Computed values

Calculations on triclinic C10H6I6N2O2 (No. 2) with HSE06+D3(BJ) yield a theoretical band gap of 2.4 eV.

With r2SCAN0, we obtain for hexagonal CdSSeZn (No. 186) (under biaxial strain of +1% in the (10-10) plane) a theoretical band gap of 3.1 eV. In the lab, Cd0.5Zn0.5S0.5Se0.5 (wurtzite, P63mc) shows a band gap of 2.43 eV (film, 300 K, optical transmission).

Calculations on tetragonal Ag5Sc4Zr (No. 123) with rev-vdW-DF2 yield a theoretical band gap of 0.0 eV.

Calculations on orthorhombic Mg2PbSe2Te (No. 71) (uniaxially strained by +0.75% along [001]) with B3PW91 yield a theoretical band gap of 1.5 eV.